Simulation summary

cubic CoMoPtTi (space group F-43m) / PET-OMat-S (machine-learned potential) (remark: not the ground state) / ΔHf: -0.25 eV per atom
MgZn2S2Se (space group P3m1) / DFT (PBE) / ΔHf: -0.97 eV per atom
tetragonal NiRuSi2Zr (space group I-4m2) / DFT (r2SCAN) / density of electronic states g(E) within roughly 0.2 eV on either side of the Fermi level: 0.447 states/eV per atom
ClScTe, 2D sheet / DFT (r2SCAN) (remark: doubtful) / E_vac − E_CBM: 3.64 eV
LaYAlScO6 (space group R3) / LDA (VWN) / electron effective mass m*: 0.63 m0
orthorhombic GaIn3 (space group Cmmm) / DFT (PBE) / density of electronic states g(E) within roughly 0.2 eV on either side of the Fermi level: 0.401 states/eV per atom
SnZrO3 (space group Pm-3m), started as Pmmm / SevenNet-l3i5 (machine-learned potential) / mean atomic volume: 14.8 Å³ per atom
orthorhombic titanium orthosilicate (space group Cmmm), +3% biaxial strain in the (001) plane, other dimensions held / rigid-ion Morse (force field) (remark: without LO-TO splitting) / maximum zone-center phonon frequency (no LO-TO splitting): 886 1/cm
trigonal Ga2InS6Sc (space group P-3m1) / DFT (PBEsol) / ΔHf: -0.88 eV per atom
α-scandium, +0.75% biaxial strain in the (10-10) plane / DFT (PBEsol) / softest optical mode frequency at q = 0 (negative if unstable): 134.0 1/cm
rhombohedral GaInMgO4 (space group R3m) / CHGNet 0.3.0 (machine-learned potential) / mean atomic volume: 12.1 Å³ per atom
wurtzite AlSb (space group P63mc), -0.75% biaxial strain in the (0001) plane / PBE+D3(BJ) / mean atomic volume: 28.9 Å³ per atom [measured: unstrained AlSb (F-43m): volume = 28.86 Å³/atom (diffraction)]
tetragonal calcium zirconate (space group P4mm) / DFT (r2SCAN) (remark: doubtful: it includes the strain energy of another functional's geometry) / ΔHf: -3.51 eV per atom [measured: CaZrO3 (Pnma): formation enthalpy = -1765.2 kJ/mol (298 K)]
B20 AuBe / TPSS / mean atomic volume: 12.9 Å³ per atom [measured: volume = 12.71 Å³/atom (diffraction)]
CoPtSi2Ge2 (space group R-3m) / PET-OMat-S (machine-learned potential) / softest optical mode frequency at q = 0 (negative if unstable): 67.84 1/cm
tetragonal HfO4W (space group P4/mmm) / DFT (LDA) / density of electronic states g(E) within roughly 0.2 eV on either side of the Fermi level: 0.676 states/eV per atom
monoclinic HfN2Ta (space group C2) / DFT (PBEsol) / mean atomic volume: 10.9 Å³ per atom
cubic SrTl (space group Pm-3m), +2.4% biaxial strain in the (001) plane / DFT (PBEsol) / softest optical mode frequency at q = 0 (negative if unstable): 85.90 1/cm
orthorhombic BeCd2PbSe4 (space group Pmm2) / HSE06@PBE / theoretical bandgap energy: 1.36 eV
pre-perovskite lead titanate / DFT (PBE) / mean atomic volume: 15.3 Å³ per atom [measured: volume = 14.65 Å³/atom (293 K, diffraction)]
orthorhombic Nb3P4Ta (space group Cmmm) / DFT (PBE) / density of electronic states g(E) within roughly 0.2 eV on either side of the Fermi level: 0.736 states/eV per atom
monoclinic BiHf2LiO6 (space group C2/m) / HSE06@PBE / theoretical bandgap energy: 4.31 eV
tetragonal Fe3Mn (space group P4/mmm) / DFT (PBE) / net magnetic moment μ: 1.85 μB/atom
WAlN2 (space group P3m1) / DFT (PBEsol) / density of electronic states g(E) within roughly 0.2 eV on either side of the Fermi level: 0.660 states/eV per atom / ⟨vF⟩: 2.477 10⁵ m/s
TiMo (space group Cmmm) / SevenNet-l3i5 (machine-learned potential) / mean atomic volume: 16.1 Å³ per atom
tetragonal cesium monosilicide (space group I4_1/acd), +1.5% biaxial strain in the (100) plane / DFT (PBE) / hole conductivity effective mass (directional harmonic mean): 1.183 m0
O2SnZn, 2D sheet / DFT (PBE) (remark: doubtful) / E_vac − E_CBM: 3.06 eV
alpha-cristobalite germanium dioxide (space group P4_12_12) / DFT (r2SCAN) / mean atomic volume: 14.7 Å³ per atom [measured: GeO2 (P42/mnm): volume = 9.21 Å³/atom (diffraction)]
tetragonal LuO8V2Y (space group I-4m2), +1% biaxial strain in the (001) plane / PET-OMAD-S+D3(BJ) (machine-learned potential) / mean atomic volume: 13.0 Å³ per atom
rhombohedral GaInO6Sc2 (space group R3), -1.5% biaxial strain in the (10-10) plane / DFT (PBE) / energy difference ΔE with respect to the unstrained lattice: 4.539 meV/atom / mean in-plane normal stress in the tension-positive convention: -3.993 GPa
LaSb5O12 (space group R-3m), +1.5% biaxial strain in the (0001) plane / DFT (LDA) / electron effective mass m*: 1.31 m0
tetragonal Hg4S2SeTe (space group P-4m2), +1.2% biaxial strain in the (110) plane / DFT (PBEsol) / energy difference ΔE with respect to the unstrained lattice: 0.890 meV/atom / mean in-plane normal stress in the tension-positive convention: 0.442 GPa